Computed values

Task: estimate the GW (G0W0@PBE) result for AlCl3 [C2/m].
Answer: theoretical energy band gap 7.9 eV

Task: estimate the rVV10 result for Sn₂VTaS₆TeSe [P3m1] (+2.4% biaxial strain in the (0001) plane, other dimensions held).
Answer: near-Fermi-level density of states (DOS, window half-width ≈ 0.4 eV) 0.436 states/eV per atom, electron spin polarization in an energy window around E_F 37.87 %, max. atomic spin moment m_s 1.212 μB, strain energy 11.53 meV atom⁻¹ and mean biaxial stress (tension positive) 3.083 GPa

Q: What does PBEsol give for nickel silicide (NiSi₂) [Fm3̄m]?
A: The V/N is 13 Å³ per atom.
Experimentally, it has a volume of 13.17 Å³/atom (diffraction).

Q: What does MACE-MPA-0 (machine-learned potential) give for RhAl7 [Pmmm] (remark: without LO-TO splitting)?
A: The highest Γ-point phonon frequency is 356 1/cm.